rhombohedral Bi2Te3 by optB86b-vdW → lattice parameter a 4.413 Å, c-axis lattice parameter 31.162 Å; vs experiment: a = 4.39, c = 30.502 Å (tetradymite-type)
half-Heusler SnCoTi by BEEF-vdW → atomic volume 17.8 Å³/atom; vs experiment: volume 18.08 Å³/atom (diffraction)
antifluorite Mg2Si by r2SCAN+D4 → atomic volume 21.0 Å³/atom; vs experiment: volume 21.22 Å³/atom (diffraction)
BaHgS2 [Pmc21] by PBEsol → heat of formation -1.23 eV atom⁻¹
CsTi3Bi5 [P6/mmm] by vdW-DF2 → heat of formation -0.24 eV atom⁻¹
Y5Sn3 [P63/mcm] by r2SCAN, corrected for spin-orbit coupling → heat of formation -0.87 eV atom⁻¹; vs experiment: formation enthalpy -0.7545 eV/atom (calorimetry)
In2Ag2GeSe6 [Cc, #9] by BEEF-vdW → atomic volume 28.6 Å³/atom; vs experiment: volume 25.76 Å³/atom (diffraction)
CsCl-type AlSc by r2SCAN+rVV10 → energy required to separate the solid into free neutral atoms 4.46 eV atom⁻¹
t-Na3SbS4 by rev-vdW-DF2 → atomic volume 23.0 Å³/atom; vs experiment: volume 23.39 Å³/atom (diffraction)
MnLuO3 [P63cm, #185] by B3LYP → elastic constant C33 344 GPa, elastic constant C44 107 GPa, elastic constant C66 62.5 GPa
BaMn2P2 [I4/mmm] by BEEF-vdW → K_0 50 GPa
zinc-blende AlP [F-43m, #216] by PBE → heat of formation -0.63 eV atom⁻¹; vs experiment: formation enthalpy -39.8 kcal/mol (298 K)
AuRbI3 [C2/m, #12] by LAK → computed band gap E_g 1.02 eV; vs experiment: band gap 1.11 eV (distorted double perovskite, monoclinic, powder absorption spectroscopy)
natisite-type TiLi2GeO5 by HSE06 → computed smallest direct gap 5.90 eV
tetragonal CeC2 [I4/mmm] by revPBE → total magnetic moment per atom 0.00 Bohr magnetons per atom
B33 PtHf by RPBE → heat of formation -1.11 eV atom⁻¹; vs experiment: formation enthalpy -226 kJ/mol, or -1.171 eV/atom (experimental value quoted from Gachon et al.)
NbCuK2S4 [Fddd, #70] by PBE0 → atomic volume 27.2 Å³/atom; vs experiment: volume 26.50 Å³/atom (diffraction)
NiSc [Pm-3m, #221] by rev-vdW-DF2 → atomic volume 15.5 Å³/atom; vs experiment: volume 15.94 Å³/atom (diffraction)
zinc-blende ZnS [F-43m] by BLYP → long-wavelength transverse optical (TO) phonon frequency 241 cm⁻¹; vs experiment: zone-centre TO phonon 271 cm⁻¹ (zincblende, 300 K)
B20 ReSi by PET-MAD (a learned potential that was trained on r2SCAN), at its own relaxed structure and not DFT's → atomic volume 13.6 Å³/atom; vs experiment: volume 13.61 Å³/atom (diffraction)
CoB [Pnma, #62] by LDA → site-resolved spin magnetic moment of Co 0.00 μ_B
cubic SrF2, r2SCAN-optimized structure by G0W0@r2SCAN → computed band gap E_g 10.98 eV
hexagonal CrH by MS2 (remark: in its own antiferromagnetic order) → total magnetic moment per atom 0.00 Bohr magnetons per atom
Ru by vdW-DF-cx → sound velocity, longitudinal 7.08 km s⁻¹, transverse speed of sound 4.12 km s⁻¹, T_D 573 K; vs experiment: longitudinal speed of sound 6530 m/s, transverse speed of sound 3.74 km/s (hcp), Debye temperature 600 K (hexagonal)